DFT results

[HSE06] MgAl2H8 (magnesium alanate) in C2: calculated E_gap = 3.46 eV
[r2SCANh] FeAu(CO3)2 in P-1: calculated E_gap = 1.89 eV
[PBE] Li2BaTiS4 in I-42m: calculated E_gap = 2.05 eV
[HSE06] CaSnN2 in I41/amd: calculated E_gap = 2.20 eV [lab value: CaSnN2 (R-3m): band gap = 2.3 eV (UV-vis diffuse reflectance)]
[DD-r2SCANH with spin-orbit coupling] Sr4PbCeO8 in P2/m: calculated E_gap = 3.94 eV
[HSE06] PbF4 in I4/mmm: calculated E_gap = 3.91 eV
[DD-r2SCANH with spin-orbit coupling] CsRb2BiF6 in R3: calculated E_gap = 8.21 eV
[HSE06] Rb2In3 in I4/mmm: calculated E_gap = 0.45 eV